Computed values

Compound & Space group & System & Theory & Volume [Å³ per atom] & lab value \\
\hline
Sc$_{2}$InN$_{3}$ & Immm & - & DFT-LDA & 11 & - \\
InGaPAs & R3m & - & DFT (r2SCAN) & 24 & - \\
barium monoferrite (BaFe$_{2}$S$_{4}$) & - & +2.4% biaxial strain in the (001) plane & MACE-MPA-0 (machine-learned potential) & 22 & - \\
CsLiMoO$_{4}$ & I$\bar{4}$ & - & PET-MAD-S 1.6 (machine-learned potential) & 20 & - \\
InBPAs & P$\bar{4}$m2 & - & DFT (PBE) & 19 & - \\
Al$_{2}$NP & P3m1 & -0.75% biaxial strain in the (10-10) plane & MACE-MPA-0 (machine-learned potential) & 15 & - \\
PbZnTe2 & I4/mcm & - & DFT (PBEsol) & 27 & - \\
AuKCl2 & Amm2 & - & revPBE & 28 & - \\
epsilon-FeSi & P213 & +1% biaxial strain in the (111) plane & DFT (PBE) & 11 & - \\
VWN$_{2}$ & Imm2 & +2.4% uniaxial strain along [001] & MACE-MPA-0 (machine-learned potential) & 9 & - \\
full-Heusler TiRu$_{2}$Al & - & - & MACE-MPA-0 (machine-learned potential) & 14 & - \\
half-Heusler GdNiSb & - & - & DFT (r2SCAN) & 22 & - \\
Ag$_{3}$CuCl$_{4}$ & R$\bar{3}$m & - & DFT (PBE) & 21 & - \\
WZr$_{2}$SnSe$_{8}$ & Pm & at 4 GPa & rev-vdW-DF2 & 23 & - \\
wurtzite CdSe & P6$_{3}$mc & -1.5% uniaxial strain along [0001] & bond-order (force field) & 27 & unstrained CdSe (P63mc): volume = 28.05 Å³/atom (diffraction) \\
TaTi$_{3}$Si$_{4}$ & Pmmm & +0.8% biaxial strain in the (001) plane & DFT (PBE) & 15 & - \\
Hf$_{2}$NbN$_{3}$ & Immm & - & MACE-MPA-0 (machine-learned potential) & 11 & - \\
wurtzite ZnSe & P63mc & +2% biaxial strain in the (0001) plane & PBEsol+D3 & 23 & unstrained ZnSe (P63mc): volume = 22.39 Å³/atom (diffraction) \\
MnP-type CoAs & - & - & DFT (PBE) & 13 & volume = 13.52 Å³/atom (diffraction) \\
Hf$_{3}$ZrO$_{8}$ & Amm2 & -0.75% biaxial strain in the (001) plane & PET-OMat-S+D3(BJ) (machine-learned potential) & 11 & - \\
Cs$_{2}$SiF$_{6}$ & Fm$\bar{3}$m & - & DFT (PBEsol) & 19 & volume = 19.52 Å³/atom (diffraction) \\
AgCu$_{2}$Sb & P3m1 & - & MACE-MPA-0 (machine-learned potential) & 18 & - \\
zinc-blende ZnS & F-43m & -1% biaxial strain in the (111) plane & DFT (PBEsol) & 19 & unstrained ZnS (F-43m): volume = 19.09 Å³/atom (diffraction) \\
NaGe3P3 & Pmc21 & - & DFT-LDA & 21 & volume = 22.51 Å³/atom (93 K, diffraction) \\